When the (1 1 0) cubic YHg surface in Pm-3m (thickness t = 7.8 Å) is calculated with PET-MAD-S 1.6 (machine-learned potential), the E_surf is 1.06 J/m^2. When the (10-10) surface of NbC in P63/mmc (21.6 Å film) is calculated with GGA-PBE, the average DOS within approximately ±0.2 eV of the Fermi level is 0.479 states/eV per atom. We ran GGA-PBEsol on the (110) surface of Zn2GeO4 in I-42d (10.1 Å film) and found that its electron affinity is 6.10 eV. We ran LDA on the neutral point defect Ir_Mo in monoclinic Ti2MoIrSi4 in Pm (32-atom cell, μ_i = μ_i(pure element)) (remark: doubtful: it includes the strain energy of another functional's geometry) and found that its formation enthalpy is -0.48 eV. We ran HSE06@PBE on a (11-20) slab of Cd2PCl (thickness: approx. 9 Å, indexing: ordered cell, substitution: As for outermost P) and found that its computed VBM–CBM gap is 1.59 eV. When a 2D slab of monoclinic SnPtSe4 in C2/m (1-layer) is calculated with rev-vdW-DF2, the reciprocal of the direction-averaged inverse hole effective mass is 0.422 m_e. We ran GGA-PBE on Al4AsPS3 in P-6m2 and found that its crystal density is 2.904 g/cc, its mean distance to the closest neighbouring atom is 2.431 angstrom, its a-axis length is 7.571 angstrom, its unit-cell edge length c is 3.571 angstrom, its mean interatomic distance between phosphorus and its 3 nearest neighbouring atoms is 2.397 angstrom and its mean interatomic distance between arsenic and its 3 nearest neighbouring atoms is 2.662 angstrom. When SrMgHfTiO6 in Pmm2 is calculated with SevenNet-l3i5 (machine-learned potential), the shear modulus (VRH average) is 45.01 GPa, the isotropic Young's modulus in the Voigt–Reuss–Hill (VRH) scheme is 115.1 GPa and the Γ-point frequency of the computational cell's topmost phonon branch is 779.6 cm-1. When the (10-11) rhombohedral Co2Ni2Cu surface in R-3m (thickness t = 8.5 Å) is calculated with GGA-PBEsol, the average DOS within approximately ±0.2 eV of the Fermi level is 1.190 states/eV per atom, the spin polarization P close to the Fermi level is -71.44 % and the largest local magnetic moment (spin contribution) is 1.812 μB. We ran PBE+D3(BJ) on the point defect Bi_Ti in trigonal ordered Hf0.75Ti0.25S1.25Se0.75 in P3m1 (1 out of 4) and found that its a-axis length is 3.635 angstrom, its unit-cell edge length c is 23.43 angstrom, its average bond length at the dopant site (6 nearest neighbors) is 2.736 angstrom and its ΔV_atom/V_atom is 2.465 %. When the point defect Si_As (site 1 of 2) in monoclinic ordered Ba0.5Sr0.5Pd2As2 in C2/m (1 out of 12) is calculated with SevenNet-0 (machine-learned potential), the substitution energy is -0.15 eV. When the (10-10) trigonal ZrTa2C3 surface in P-3m1 (thickness t = 11.1 Å) is calculated with WC, the computed VBM–CBM gap is 0.00 eV. We ran PBE0@PBE on trigonal Al2BAs3 in P3m1 and found that its computed widest band gap in the vicinity of the Fermi level is 1.856 eV and its computed highest occupied to lowest unoccupied eigenvalue gap is 1.856 eV. When the (0 1 0) orthorhombic dimolybdenum carbide surface (thickness t = 9.0 Å) is calculated with LDA (remark: doubtful: it includes the strain energy of another functional's geometry), the E_surf is 3.51 J/m^2. We ran LDA on the neutral point defect V_P (next to 1 Ga and 3 In) in orthorhombic ordered In0.5Ga0.5P in Pmn21 (-2.25% biaxial (001) strain, 32-atom supercell, elemental reference states) (remark: doubtful: it includes the strain energy of another functional's geometry) and found that its formation enthalpy is 2.52 eV. When a (110) film of Ga2Cu (about 10 Å thick, with In for the outermost Ga) is calculated with LDA, the average DOS within approximately ±0.2 eV of the Fermi level is 0.317 states/eV per atom. We ran MACE-MPA-0 (machine-learned potential) on Ba2ZrSnO6 in Fm-3m and found that its shear modulus (VRH average) is 83.54 GPa, its isotropic Young's modulus in the Voigt–Reuss–Hill (VRH) scheme is 209.2 GPa, its elastic stiffness c11 is 259.7 GPa, its elastic stiffness c12 is 81.23 GPa, its elastic stiffness c44 is 79.96 GPa and its ν (Hill average) is 0.252. When the (0 0 1) orthorhombic YSc2N3 surface in Cmcm (thickness t = 11.7 Å) is calculated with GGA-PBEsol (remark: doubtful: it includes the strain energy of another functional's geometry), the E_surf is 1.14 J/m^2. We ran rev-vdW-DF2 on a sheet of W2MoS4Se2 in Cm (1 layer) and found that its electron affinity is 4.04 eV. We ran GGA-PBE on a (110) slab of indium arsenide (InAs) (thickness: approx. 9 Å) and found that its ionization energy is 4.80 eV. When a 2D slab of monoclinic ordered As2S1.5Se1.5 in Cm (2-layer stack) is calculated with r²SCAN+rVV10 (remark: doubtful), the electron affinity is 4.23 eV. When Fe substituting for Ga in GaAl3N4 in P3m1 (1 in 4) is calculated with revPBE, the M_tot per cell is 5 μB and the largest local magnetic moment (spin contribution) is 3.873 μB. We ran revPBE on Li2AuP in P63/mmc and found that its average DOS within approximately ±0.4 eV of the Fermi level is 0.069 states/eV per atom. When LaSc2BiO6 in R3 is calculated with GGA-PBEsol, the a-axis length is 5.720 angstrom and the unit-cell edge length c is 14.15 angstrom. When hexagonal KHgAs in P63/mmc is calculated with r²SCAN, the a-axis length is 4.566 angstrom and the unit-cell edge length c is 9.948 angstrom. Measurements on it find a = 4.506, c = 9.976 Å (diffraction). When the (001) surface of TaFeP in Pnma (13.7 Å film) is calculated with GGA-PBEsol (remark: doubtful), the E_surf is 3.35 J/m^2. When a neutral W vacancy in Ta7W in Im-3m (32-atom cell, Ta-rich) is calculated with GGA-PBE, the formation enthalpy is 3.34 eV. We ran GGA-PBEsol on monoclinic TiMoN2O2 in C2/m and found that its bulk modulus is 185 GPa. We ran GGA-PBEsol on the neutral point defect H_i in trigonal Ti3CN2 in P-3m1 (48-atom cell, μ_i = μ_i(pure element)) and found that its formation enthalpy is 1.36 eV. We ran r²SCAN on cubic barium stannate in Pm-3m and found that its computed widest band gap in the vicinity of the Fermi level is 1.041 eV and its computed highest occupied to lowest unoccupied eigenvalue gap is 1.041 eV. In experiments on BaSnO3 (Pm-3m), the band gap is 3.0 eV (perovskite, approximate). We ran HSEsol on a sheet of Ga2SeS in P-3m1 (3 layers) (remark: doubtful) and found that its ionization energy is 6.23 eV. When the point defect Fe_W (site 1 of 4) in monoclinic ordered WSe0.25Te1.75 in Pm (1 out of 8) is calculated with r²SCAN (remark: doubtful: it includes the strain energy of another functional's geometry), the substitution energy is 1.37 eV.